Calculated properties

L-Mg$_{2}$NF by DFT-HSE06 -> magnetic moment 0.00 μB/atom
CuHg$_{2}$AlTe$_{4}$(110) slab (space group I$\bar{4}$, #82) by r²SCAN+rVV10 -> surface energy 0.53 J/m²
NaNbS$_{2}$ (space group P6$_{3}$/mmc, #194) by DFT-r2SCAN -> cell volume per atom 17.9 Å³/atom [measured: volume = 17.81 Å³/atom (diffraction)]
Pt6CuGa (space group Fm-3m), (111) surface by DFT-r2SCAN -> surface energy 1.54 J/m²
Sc$_{6}$S$_{5}$(131) slab (space group C2/m, #12) by r²SCAN+rVV10 -> electron work function 2.87 eV
Ho$_{2}$Ir$_{2}$Zn(011) slab (space group Immm, #71) by DFT-r2SCAN -> surface energy 1.56 J/m²
YCu9Si2 (space group I41/amd) by DFT-r2SCAN -> ΔH$_{f}$ -0.22 eV/atom
LiSrB$_{3}$S$_{6}$ (space group Cc, #9) by r²SCAN+rVV10 -> modulus of elasticity in shear 12 GPa, E 31 GPa
Ag₂HgSnTe₄ (space group I-4, tetragonal), (100)-oriented surface by the study of adsorption in HSE06 (starting from r²SCAN+rVV10's structures) -> CO adsorption energy (HSE06) -0.25 eV
Sc$_{4}$Co$_{3}$Cu (space group P4/mmm, #123) by r²SCAN+rVV10 -> cell volume per atom 15.8 Å³/atom
V5AlC2 (space group Immm) by DFT-r2SCAN -> mass per unit volume 5.55 g/cm³, energy above the lowest-energy combination of other phases 90 meV/atom, atomisation energy per atom 5.71 eV/atom, D(E$_{F}$) 0.47 per eV per atom
fergusonite LuNbO4 (space group C2/c), interstitial Ca by the study of a defect (r²SCAN, against HSE06's band edges) -> formation energy of the defect with the Fermi level at mid-gap, under growth conditions that favour it 2.52 eV, interstitial formation energy at mid-gap (elemental reference) -0.19 eV
Sr$_{2}$SiO$_{4}$ (strontium orthosilicate) (space group Pnma, #62) by the study of doping limits (r²SCAN, against HSE06's band edges) -> p-type Fermi level limit above E$_{v}$ 0.50 eV, CBM energy minus n-type Fermi-level pinning energy -0.28 eV
LaY$_{3}$In$_{4}$(AsO$_{4}$)$_{8}$ (space group I$\bar{4}$2m, #121) by B3LYP -> cell volume per atom 13.2 Å³/atom
SmCoB (space group P4/nmm, #129) by DFT-r2SCAN -> mass per unit volume 7.34 g/cm³, energy above the lowest-energy combination of other phases -11 meV/atom, D(E$_{F}$) 0.60 per eV per atom
NbGe$_{32}$Si$_{31}$ (space group P$\bar{4}$3m, #215) by DFT-r2SCAN (remark: the magnetic order is undecided) -> largest local moment 0.59 Bohr magnetons, volume magnetization μ$_{0M}$ 0.01 T, energy change from FM to the most stable non-FM ordering 0.0 meV per magnetic atom
V$_{3}$B$_{2}$ (space group P4/mbm, #127) by DFT-r2SCAN -> modulus of elasticity in shear 215 GPa, E 509 GPa
Lu$_{2}$NiAg(102) slab (space group P4/mmm, #123), without spin polarization by DFT-r2SCAN -> electron work function 3.36 eV
CaGe$_{3}$ (space group I4/mmm, #139) by DFT-r2SCAN -> mass per unit volume 5.15 g/cm³, energy above the lowest-energy combination of other phases 164 meV/atom, atomisation energy per atom 3.69 eV/atom, D(E$_{F}$) 0.37 per eV per atom
KTiTaO5 (space group Pnma) by DFT-r2SCAN -> magnetic moment 0.00 μB/atom
CsBaNbSe$_{4}$ (space group P2$_{1}$/m, #11) by DFT-HSE06 -> theoretical E$_{g}$ (direct) 2.66 eV
palladseite (Pd$_{17}$Se$_{15}$) by DFT-r2SCAN -> cell volume per atom 19.1 Å³/atom [measured: volume = 18.64 Å³/atom (diffraction)]
BaSr3Ag4 (space group Pm) by DFT-r2SCAN -> modulus of elasticity in shear 14 GPa, E 36 GPa
A15 Nb$_{3}$Sb by DFT-r2SCAN -> cell volume per atom 18.4 Å³/atom [measured: volume = 18.24 Å³/atom (diffraction)]
LiMgPt$_{2}$Al$_{2}$(10$\bar{1}$3) slab (space group P$\bar{3}$m1, #164) by DFT-r2SCAN -> electron work function 4.04 eV
Li$_{2}$SnN$_{2}$ (space group P$\bar{3}$m1, #164) by r²SCAN+rVV10 -> B$_{0}$ 131 GPa
Cs$_{2}$Sn$_{2}$ICl$_{5}$ (space group Amm2, #38) by HSE06 with spin-orbit coupling -> CBM spin splitting (HSE06) 78 meV, linear-in-k spin-splitting parameter of the conduction band edge from HSE06 1.58 eV Å, relative weight of the Rashba component in the HSE06 conduction-band-edge spin texture 13 %, fraction of the CBM spin texture along a single axis (HSE06) 84 %, HSE06-calculated overall uniaxial share of spin polarisation at the conduction band edge 71 %, ΔE$_{valley}$ (VBM, HSE06) 0.000 meV
Zr4AlN2 (space group Cmcm), (110) surface by r²SCAN+rVV10 -> surface energy 2.18 J/m²
CuHg$_{2}$AlSe$_{4}$ (space group I$\bar{4}$, #82) by r²SCAN+rVV10 -> mass per unit volume 6.75 g/cm³, energy above the lowest-energy combination of other phases 7 meV/atom, atomisation energy per atom 3.01 eV/atom
Ca$_{2}$Au$_{5}$Zn$_{5}$ (space group Pmmm, #47), neutral calcium vacancy (VCa), Ca-rich growth conditions by DFT-r2SCAN -> defect formation energy 2.91 eV
α-strontium metatantalate, element: O, face: (1 0 1) by DFT-r2SCAN -> surface oxygen vacancy formation energy 5.31 eV
PtAl$_{7}$W$_{12}$O$_{48}$ (space group P1, #1) by DFT-HSE06 -> theoretical bandgap energy 2.45 eV